Compound; Space group; System; Method; Remark; Calculated VBM–CBM gap [eV]; expt.
Zr2FeIn; P4/mmm; -; HSE06; doubtful: it relaxed to a cell whose proportions differ from the given one's by over 8%; 0.0; -
AgAlGeS4; I-4; -; mBJ; -; 2.9; -
GaAl2P2As; P3m1; +2.25% biaxial strain in the (0001) plane; M06-SX; -; 2.1; -
ScOBr; Pmmn; -; HISS; -; 5.5; -
LiCuGa2S4; I-42m; -; DD-r²SCANH; -; 2.8; -
MgPt4AgSb; P4/mmm; -; HSE06; -; 0.0; -
ScInAl2N4; C2/m; -0.8% biaxial strain in the (100) plane; evGW@r²SCAN; -; 3.8; -
SrZn2O3; Immm; -3% biaxial strain in the (001) plane; HSE06; -; 2.9; -
La2TiNbGe2; P-4m2; +2% biaxial strain in the (001) plane, other dimensions held; r²SCAN+D3(BJ)+SOC; -; 0.0; -
NiAs-type MgTe; -; +1.5% shear strain between [1-100] and [11-20]; HSE06; -; 1.5; unstrained MgTe (F-43m): band gap 3.6 eV
MgAu2Al; P63/mmc; -; HISS+SOC; -; 0.0; -
Ga4TeSeS2; Cm; -1% biaxial strain in the (100) plane; r²SCAN+D3(BJ); -; 1.5; -
InGaCdO4; R3m; -; PBEsol+D3; -; 0.6; -
CuSi2P3; Imm2; -; SOGGA; -; 0.0; -
HfTiSi; P4/nmm; +1.6% uniaxial strain along [110]; LDA; -; 0.0; -
TaW2MoN4; Amm2; -; HSE12s; -; 0.0; -